## B2 TiOs (Pm-3m)
revPBE results
cell volume per atom: 15.0 Å³ per atom
measured: volume = 14.61 Å³/atom (diffraction)

## antimony trioxide (Fd-3m, cubic)
LAK results
cell volume per atom: 19.0 Å³ per atom
measured: volume = 17.17 Å³/atom (diffraction)

## Fe14Y2B (P42/mnm, tetragonal)
r2SCAN results
cell volume per atom: 13.4 Å³ per atom
measured: volume = 13.54 Å³/atom (diffraction)

## tetragonal lanthanum dicarbide
r2SCAN+D4 results
cell volume per atom: 17.0 Å³ per atom
measured: volume = 16.95 Å³/atom (diffraction)

## CsCl-type rhodium aluminide
r2SCANh results
cell volume per atom: 13.1 Å³ per atom

## Magnéli phase tetratitanium heptoxide
r2SCAN+rVV10 results
cell volume per atom: 10.5 Å³ per atom
measured: volume = 10.59 Å³/atom (diffraction)

## beta-triniobium octabromide
vdW-DF2 results
cell volume per atom: 28.7 Å³ per atom
measured: volume = 25.64 Å³/atom (diffraction)

## tetragonal SrC2 (I4/mmm)
vdW-DF2 results
cell volume per atom: 20.0 Å³ per atom
measured: volume = 19.09 Å³/atom (diffraction)